Computed values

Task: estimate the r2SCAN+rVV10 result for gallium sesquisulfide (Cmc2₁).
Answer: volume 22 Å³/atom
In experiments on Ga2S3 (Cc), the volume is 21.34 Å³/atom (294 K, diffraction).

Q: What does PBEsol+DMFT at 600 K with a fixed double counting give for Hf₃ZrCrFeAl₆ (R3m)?
A: The magnetic ions' share of the states at the poorer edge of the gap by DMFT, taken as 0 if there is no gap or a wide band sets it is 0.00 %.

Q: What does r2SCAN+U give for FeGaRh₂O₆ (R3)?
A: The volume is 10 Å³/atom.

Task: estimate the r²SCAN result for GaZrO4 (I4/mcm).
Answer: formation energy -2.4 eV/atom